formula	symmetry	case	method	remark	result	experiment
CsCl-type RuHf	-	-	PBE+SOC	-	density of states within about 0.2 eV of the Fermi level 0.217 states/eV per atom	-
zincblende CuCl	-	-	PBEsol	-	volume 18.5 Å³ per atom	volume 19.90 Å³/atom (diffraction)
TiTa<sub>3</sub>C<sub>4</sub>	Cmmm	-	PBE	-	volume 11.0 Å³ per atom	-
hexagonal close-packed Os	-	at p = 1.5 GPa	PBEsol	-	resistivity at 300 K 6.8 μΩ cm	Os (hexagonal, P63/mmc) at ambient pressure: resistivity 9.5 μΩ cm (298 K)
Mo<sub>3</sub>TaN<sub>4</sub>	P-6m2	-	PBEsol	-	elastic constant C33 799.5 GPa; elastic constant C44 257.8 GPa; Poisson's ratio (Hill average) 0.234; longitudinal speed of sound in a polycrystal 8.006 km/s; transverse speed of sound in a polycrystal 4.718 km/s; elastic Debye temperature 722.0 K	-
NbAs	I4<sub>1</sub>md	-	PBEsol	-	volume 17.2 Å³ per atom	volume 17.39 Å³/atom (diffraction)
LaB6	Pm-3m	at 2.5 GPa	r²SCAN	-	electron-phonon coupling constant λ 0.218; electrons' mean free path at 300 K 25.48 nm	LaB6 (Pm-3m) at ambient pressure: electron–phonon coupling constant 0.33 (by McMillan's formula, from superconducting transition temperature)
GaYN<sub>2</sub>	P3m1	-	mBJ	-	mean electron mass 0.23 electron masses	-
2H-AlP	-	-	PET-OMAD-S (machine-learned potential)	-	mean lattice thermal conductivity at 300 K 73.19 W/(m K); lattice thermal conductivity across the c axis at 300 K 75.38 W/(m K); lattice thermal conductivity along the c axis at 300 K 68.83 W/(m K); mean lattice thermal conductivity at 300 K with a single isotope of each element 73.19 W/(m K)	AlP (cubic, F-43m): thermal conductivity 92 W/(m K); AlP (zincblende, F-43m): thermal conductivity 0.9 W/(cm K), or 90 W/(m K)
B<sub>2</sub>AsSb	R3m	+1.5% [0001] uniaxial strain, lateral dimensions fixed	PBEsol	-	mean distance to the nearest neighbour 2.126 Å; shortest distance from B to its first shell of neighbours 2.072 Å; longest distance from B to its first shell of neighbours 2.299 Å	-
AlGaInP<sub>3</sub>	P3m1	-	PBE	doubtful: it includes the strain energy of another functional's geometry	energy of formation -0.39 eV per atom	-
rocksalt SrSe	Fm-3m	at p = 6 GPa	PBEsol	without LO-TO splitting	top optical phonon 168 cm⁻¹	SrSe (Fm-3m) at ambient pressure: zone-centre TO phonon 141 cm⁻¹
AlScYN<sub>3</sub>	P3m1	-1% (0001) biaxial strain	PBEsol	-	shear modulus (Hill average) 131.0 GPa; Young's modulus (Hill average) 326.9 GPa; elastic constant C11 395.0 GPa; elastic constant C12 141.8 GPa; elastic constant C13 104.1 GPa	-
L10 CdPt	-	-	PBEsol	-	volume 16.7 Å³ per atom	-
rock-salt HfB	Fm-3m	-	PBE	-	density of states within about 0.2 eV of the Fermi level 0.555 states/eV per atom; mean Fermi velocity 6.758 10⁵ m/s; shear modulus (Hill average) 88.28 GPa; Young's modulus (Hill average) 226.3 GPa; elastic constant C11 397.0 GPa; elastic constant C12 61.01 GPa	-
wurtzite MgSe	P6<sub>3</sub>mc	-	PBEsol	-	lowest optical phonon at the zone centre (negative if imaginary) 53.71 cm⁻¹; mean lattice thermal conductivity at 300 K 16.50 W/(m K); lattice thermal conductivity across the c axis at 300 K 15.32 W/(m K); lattice thermal conductivity along the c axis at 300 K 18.87 W/(m K); mean lattice thermal conductivity at 300 K with a single isotope of each element 17.63 W/(m K)	-
rocksalt NaCl	-	-	PBEsol	-	Poisson's ratio (Hill average) 0.257; longitudinal speed of sound in a polycrystal 4.641 km/s; transverse speed of sound in a polycrystal 2.655 km/s; elastic Debye temperature 314.0 K	Poisson's ratio 0.248 (isotropic-solid value), longitudinal speed of sound 4.56 km/s (300 K, isotropic average from single-crystal constants), transverse speed of sound 2.71 km/s (rock salt, 293 K), Debye temperature 308 K (mostly from low-temperature calorimetry)
HfTiCP	P4/mmm	-	PBEsol	-	elastic Debye temperature 531.9 K	-
CuIr	P-6m2	-	PET-OMAD-S (machine-learned potential)	-	elastic constant C44 67.78 GPa; Poisson's ratio (Hill average) 0.329; longitudinal speed of sound in a polycrystal 4.810 km/s; transverse speed of sound in a polycrystal 2.429 km/s; elastic Debye temperature 345.1 K	-
In<sub>3</sub>P<sub>2</sub>Sb	Imm2	-	PET-OMat-S (machine-learned potential)	-	lowest optical phonon at the zone centre (negative if imaginary) 48.88 cm⁻¹	-
ordered Ga<sub>0.75</sub>Al<sub>0.25</sub>As	P-4m2	-	PET-OMAD-S (machine-learned potential)	-	shear modulus (Hill average) 36.84 GPa; Young's modulus (Hill average) 92.81 GPa; Poisson's ratio (Hill average) 0.260; Vickers hardness (empirical estimate) 5.563 GPa; longitudinal speed of sound in a polycrystal 4.821 km/s; transverse speed of sound in a polycrystal 2.746 km/s	-
VFeSb	F-43m	at 2 GPa	HSE06	-	calculated band gap 1.39 eV	-
Ga<sub>2</sub>Ni	P-3m1	-	PBE	-	density of states within about 0.2 eV of the Fermi level 0.469 states/eV per atom	-
CaSSe<sub>4</sub>	Cmcm	-	r²SCAN	-	energy of formation -0.55 eV per atom	-
Na2O	Fm-3m	-	PBE	doubtful	hole mass (harmonic mean over directions) 4.854 m_e	-
HfMoCN	P3m1	-	PBEsol	-	volume 11.0 Å³ per atom	-
cubic GaN	-	-	GW (G₀W₀@PBE)	-	calculated smallest direct gap 2.880 eV	band gap 3.3 eV (zincblende, 0 K)
C15 Zn<sub>2</sub>Hf	Fd-3m	-	r²SCAN	-	density of states within about 0.2 eV of the Fermi level 1.051 states/eV per atom	-
NaTl-type GaLi	-	-	PET-OMAD-S (machine-learned potential)	without LO-TO splitting	top optical phonon 355 cm⁻¹	-
rocksalt MgS	Fm-3m	-	PBEsol	-	calculated smallest direct gap 3.691 eV	-
cubic CdSe	F-43m	+1.6% (001) biaxial strain	PBE+D3(BJ)	-	volume 28.8 Å³ per atom	unstrained CdSe (P63mc): volume 28.05 Å³/atom (diffraction)
ordered Mg<sub>0.5</sub>Hg<sub>0.5</sub>S	P-4m2	-	LDA	-	bulk modulus 64 GPa	-